{"compound": "CaTlSBr", "space_group": "R3m", "method": "r2SCAN+rVV10", "length of lattice vector a [angstrom]": 4.110, "lattice parameter c [angstrom]": 23.85, "density ρ [g cm⁻³]": 5.089, "average distance from each atom to its closest neighbor [angstrom]": 2.887, "average distance between Br and its 3 nearest neighbours [angstrom]": 2.955}
{"compound": "Cu3Nb2O8", "space_group": "P-1", "experiment": "a = 5.183, b = 5.486, c = 6.014 Å (triclinic, Cu3NbTaO8 type, 300 K, single crystal X-ray diffraction, on the paper's own axes)", "method": "DFT (PBEsol)", "remark": "not the ground state", "length of lattice vector a [angstrom]": 5.184, "lattice parameter b [angstrom]": 5.431, "lattice parameter c [angstrom]": 6.006}
{"compound": "LaIr₂B₂N", "space_group": "I4/mmm, #139", "method": "DFT (r2SCAN)", "length of lattice vector a [angstrom]": 3.894, "lattice parameter c [angstrom]": 10.12}
{"compound": "Co2AgAl", "space_group": "P-6m2", "method": "DFT (PBEsol)", "length of lattice vector a [angstrom]": 2.671, "lattice parameter c [angstrom]": 8.212}
{"compound": "Si₇C", "space_group": "Pm, #6", "method": "DFT (r2SCAN)", "length of lattice vector a [angstrom]": 6.038, "lattice parameter b [angstrom]": 3.624, "lattice parameter c [angstrom]": 6.337}
{"compound": "Sc9Al3O2", "space_group": "P-3m1", "method": "DFT (r2SCAN)", "length of lattice vector a [angstrom]": 6.219, "lattice parameter c [angstrom]": 7.628}
{"compound": "K₂LiGaAs₂", "space_group": "Cmce, #64", "system": "Pb-on-Ga substitution, 1-in-4 replacement", "method": "DFT (r2SCAN)", "length of lattice vector a [angstrom]": 12.77, "lattice parameter b [angstrom]": 15.38, "lattice parameter c [angstrom]": 6.331, "mean dopant–neighbour distance over the 4 closest atoms [angstrom]": 2.844, "ΔV_atom/V_atom [%]": 4.682}
{"compound": "TaTe₂ (tantalum(IV) telluride)", "system": "Nb-on-Ta substitution in a sheet, 1-in-12 replacement", "method": "DFT (r2SCAN)", "remark": "doubtful: the cells may differ in a second way, such as a distortion that only some of them made, so their differences needn't come from the stated change", "length of lattice vector a [angstrom]": 3.705, "z_max − z_min of the atomic positions [angstrom]": 3.818, "mean dopant–neighbour distance over the 6 closest atoms [angstrom]": 2.836, "relative variation of the area per atom [%]": -0.242}
{"compound": "Zr₅Ti₅Ge₆", "space_group": "Amm2, #38", "system": "Al-on-Ge substitution (site 1 of 4), 1-in-12 replacement", "method": "DFT (r2SCAN)", "length of lattice vector a [angstrom]": 5.365, "lattice parameter b [angstrom]": 13.49, "lattice parameter c [angstrom]": 7.895, "mean dopant–neighbour distance over the 11 closest atoms [angstrom]": 2.839, "ΔV_atom/V_atom [%]": 0.407}
{"compound": "La2Pd4InAl3", "space_group": "C222", "system": "Zn substituting for Al (5-fold site), 1 in 9", "method": "DFT (r2SCAN)", "length of lattice vector a [angstrom]": 6.328, "lattice parameter b [angstrom]": 6.403, "lattice parameter c [angstrom]": 10.10, "mean dopant–neighbour distance over the 5 closest atoms [angstrom]": 2.563, "ΔV_atom/V_atom [%]": -0.100}
{"compound": "davemaoite (monocalcium silicate)", "space_group": "Pm-3m, #221", "system": "Ce-on-Ca substitution, 1-in-8 replacement", "method": "DFT (PBEsol)", "length of lattice vector a [angstrom]": 3.604, "mean dopant–neighbour distance over the 12 closest atoms [angstrom]": 2.562, "ΔV_atom/V_atom [%]": 2.821}
{"compound": "LaZrGe", "space_group": "I4/mmm", "system": "Sn substituting for Ge, 1 in 10", "method": "DFT (r2SCAN)", "length of lattice vector a [angstrom]": 4.305, "lattice parameter c [angstrom]": 16.74, "mean dopant–neighbour distance over the 9 closest atoms [angstrom]": 3.194, "ΔV_atom/V_atom [%]": 1.446}
{"compound": "Sr₂In₃", "space_group": "C2/m, #12", "method": "DFT (r2SCAN)", "length of lattice vector a [angstrom]": 11.10, "lattice parameter b [angstrom]": 11.16, "lattice parameter c [angstrom]": 5.251}
{"compound": "MgCd₅SeTe₅", "space_group": "Pm, #6", "system": "S-on-Te substitution (site 1 of 5), 1-in-10 replacement", "method": "DFT (r2SCAN)", "length of lattice vector a [angstrom]": 7.843, "lattice parameter b [angstrom]": 4.541, "lattice parameter c [angstrom]": 11.09, "mean dopant–neighbour distance over the 4 closest atoms [angstrom]": 2.597, "ΔV_atom/V_atom [%]": -2.704}
{"compound": "Cu2CdGeS2Te2", "space_group": "P1", "method": "DFT (r2SCAN)", "length of lattice vector a [angstrom]": 5.834, "lattice parameter b [angstrom]": 5.840, "lattice parameter c [angstrom]": 6.897, "density ρ [g cm⁻³]": 5.482, "average distance from each atom to its closest neighbor [angstrom]": 2.402, "average distance between Cd and its 4 nearest neighbours [angstrom]": 2.700}
{"compound": "MgO (magnesium monoxide)", "space_group": "Ibam, #72", "system": "As-on-O substitution (site 2 of 3), 1-in-24 replacement", "method": "DFT (r2SCAN)", "length of lattice vector a [angstrom]": 6.202, "lattice parameter b [angstrom]": 21.61, "lattice parameter c [angstrom]": 4.256, "mean dopant–neighbour distance over the 5 closest atoms [angstrom]": 2.388, "ΔV_atom/V_atom [%]": 5.184}
{"compound": "Y₃Sc₂GaN₆", "space_group": "Cm, #8", "method": "DFT (r2SCAN)", "length of lattice vector a [angstrom]": 14.50, "lattice parameter b [angstrom]": 3.339, "lattice parameter c [angstrom]": 6.741}
{"compound": "α-NiMoO4", "space_group": "C2/m", "system": "Li substituting for Mo (site 1 of 2), 1 in 4", "method": "DFT (r2SCAN)", "length of lattice vector a [angstrom]": 9.228, "lattice parameter b [angstrom]": 8.733, "lattice parameter c [angstrom]": 7.641, "mean dopant–neighbour distance over the 4 closest atoms [angstrom]": 2.019, "ΔV_atom/V_atom [%]": -3.146}
{"compound": "In₂PAs", "space_group": "R3m, #160", "system": "S-on-P substitution (site 1 of 4), 1-in-12 replacement", "method": "DFT (r2SCAN)", "length of lattice vector a [angstrom]": 4.268, "lattice parameter c [angstrom]": 83.19, "mean dopant–neighbour distance over the 4 closest atoms [angstrom]": 2.662, "ΔV_atom/V_atom [%]": 0.877}
{"compound": "Cu₂ZnGeS₄ (CZGeS)", "space_group": "C2, #5", "experiment": "Cu2ZnGeS4 (orthorhombic, Pmn21): density 4.35 g/cm³", "method": "DFT (PBEsol)", "length of lattice vector a [angstrom]": 7.454, "lattice parameter b [angstrom]": 10.48, "lattice parameter c [angstrom]": 5.271, "density ρ [g cm⁻³]": 4.486, "average distance from each atom to its closest neighbor [angstrom]": 2.268, "average distance between Ge and its 4 nearest neighbours [angstrom]": 2.261}
{"compound": "Bi₂O₂Se (bismuth oxyselenide)", "space_group": "I4/mmm, #139", "system": "S-on-Se substitution, 1-in-5 replacement", "method": "hybrid DFT (HSE06)", "length of lattice vector a [angstrom]": 3.866, "lattice parameter c [angstrom]": 12.19, "mean dopant–neighbour distance over the 20 closest atoms [angstrom]": 3.518, "ΔV_atom/V_atom [%]": -0.952}
{"compound": "NiTl₂OsO₆", "space_group": "Fm-3m, #225", "method": "DFT (r2SCAN)", "remark": "not the ground state", "length of lattice vector a [angstrom]": 7.925}
{"compound": "SrCaAg₄Al₄", "space_group": "Imma, #74", "method": "DFT (r2SCAN)", "remark": "doubtful: the k-mesh, or the interpolation on it, may be too coarse", "length of lattice vector a [angstrom]": 6.229, "lattice parameter b [angstrom]": 6.240, "lattice parameter c [angstrom]": 21.95}
{"compound": "SiGe", "space_group": "R3, #146", "system": "Co-on-Si substitution (site 3 of 4), 1-in-24 replacement", "method": "DFT (r2SCAN)", "length of lattice vector a [angstrom]": 6.737, "lattice parameter c [angstrom]": 19.43, "mean dopant–neighbour distance over the 4 closest atoms [angstrom]": 2.301, "ΔV_atom/V_atom [%]": -0.494}
{"compound": "HfZr₃Ti₄N₄", "space_group": "Pm, #6", "system": "O-on-N substitution (next to 5 Ti and 1 Zr), 1-in-8 replacement", "method": "DFT (r2SCAN)", "length of lattice vector a [angstrom]": 5.184, "lattice parameter b [angstrom]": 3.158, "lattice parameter c [angstrom]": 10.35, "mean dopant–neighbour distance over the 6 closest atoms [angstrom]": 2.155, "ΔV_atom/V_atom [%]": 0.018}
{"compound": "Sc₅SiS₅", "space_group": "C2/m, #12", "method": "DFT (r2SCAN)", "length of lattice vector a [angstrom]": 11.76, "lattice parameter b [angstrom]": 5.248, "lattice parameter c [angstrom]": 7.424}
{"compound": "Au₅Ag₄Al", "space_group": "P4/mmm, #123", "system": "Hg-on-Al substitution, 1-in-4 replacement", "method": "DFT (r2SCAN)", "length of lattice vector a [angstrom]": 2.978, "lattice parameter c [angstrom]": 19.51, "mean dopant–neighbour distance over the 12 closest atoms [angstrom]": 2.872, "ΔV_atom/V_atom [%]": 1.084}
{"compound": "Ta₈SbS₁₅", "space_group": "P3m1, #156", "method": "rVV10", "length of lattice vector a [angstrom]": 6.723, "lattice parameter c [angstrom]": 12.34}
{"compound": "β-ZnP2", "space_group": "P21/c", "system": "Al substituting for Zn (site 1 of 2), 1 in 8", "method": "DFT (r2SCAN)", "length of lattice vector a [angstrom]": 8.710, "lattice parameter b [angstrom]": 7.249, "lattice parameter c [angstrom]": 7.672, "mean dopant–neighbour distance over the 4 closest atoms [angstrom]": 2.378, "ΔV_atom/V_atom [%]": 0.312}
{"compound": "CaYSn₂", "space_group": "P4/mmm, #123", "system": "La-on-Y substitution, x_La = 10%", "method": "DFT (r2SCAN)", "length of lattice vector a [angstrom]": 3.517, "lattice parameter c [angstrom]": 8.868, "mean dopant–neighbour distance over the 12 closest atoms [angstrom]": 3.444, "ΔV_atom/V_atom [%]": 0.555}
{"compound": "TaNb₃O₁₀", "space_group": "P1, #1", "system": "F-on-O substitution (site 2 of 10), 1-in-20 replacement", "method": "DFT (r2SCAN)", "length of lattice vector a [angstrom]": 3.825, "lattice parameter b [angstrom]": 6.787, "lattice parameter c [angstrom]": 7.832, "average distance from the dopant site to its nearest neighbor [angstrom]": 2.099, "ΔV_atom/V_atom [%]": -0.209}
{"compound": "LaPd8Cu4", "space_group": "C2/m", "system": "Au substituting for Pd (12-fold site), 1 in 16", "method": "DFT (r2SCAN)", "length of lattice vector a [angstrom]": 10.23, "lattice parameter b [angstrom]": 8.909, "lattice parameter c [angstrom]": 5.020, "mean dopant–neighbour distance over the 12 closest atoms [angstrom]": 2.806, "ΔV_atom/V_atom [%]": 0.696}